Simulation summary

compound & space group & system & theory & calculated electronic band gap [eV] & experiment \\
\hline
HfTi2C2N & P-3m1, trigonal & - & LDA & 0.00 & - \\
C15 ZrV2 & Fd-3m & on the lattice of ZrMo2 & PBEsol & 0.00 & unstrained ZrV2 (Fd-3m): band gap 0 eV (a metal, no gap) \\
rock-salt RbCl & Fm-3m & - & r2SCAN & 5.66 & band gap 8.3 eV \\
platinous sulfide & P4_2/mmc, tetragonal & -0.5% uniaxial strain along [001] & HSE06 & 1.70 & unstrained PtS (P42/mmc): optical gap 0.8 eV (300 K, direct) \\
GeSi3 & P-4m2 & +1.5% shear strain between [110] and [001] & PBEsol & 0.19 & - \\
Al3AsSb2 & P3m1 & +3% uniaxial strain along [0001], other dimensions held & HSE06@PBE & 0.93 & - \\
wurtzite boron monophosphide & - & +2.4% biaxial strain in the (11-20) plane, other dimensions held & PBE+rVV10L & 1.05 & unstrained BP (phase not stated): band gap 2.1 eV (indirect, approximate) \\
Al3NAs2 & I-4m2 & - & LDA & 0.29 & - \\
GaBNP & P3m1, trigonal & +3.6% biaxial strain in the (0001) plane, other dimensions held & HSE06@PBE & 1.05 & - \\
wurtzite ZnO & P63mc & at 12 GPa & HSE06@PBE & 2.76 & ZnO (adamantine, P63mc) at ambient pressure: band gap 3.3 eV (300 K) \\
sphalerite zinc monoselenide & - & -2% uniaxial strain along [001] & rSCAN & 1.83 & unstrained ZnSe (zincblende, F-43m): band gap 2.67 eV \\
ilmenite-type magnesium metagermanate & R-3, rhombohedral & - & HSE06@PBE & 5.72 & MgGeO3 (Pbca): optical gap 5.68 eV (polycrystal, 295 K, diffuse reflectance) \\
Ga3P2N & I-4m2, tetragonal & - & HSE06@PBE & 1.10 & - \\
cubic BAs & F-43m & - & HSE06@PBE & 1.83 & band gap 1.82 eV (cubic (zinc blende), single crystal, 300 K, UV-visible absorption) \\
SrGaSiH & P3m1 & - & LAK & 0.98 & - \\
ScAlN2 & P3m1, trigonal & -1.2% biaxial strain in the (0001) plane & GW (G0W0@PBE) & 4.27 & - \\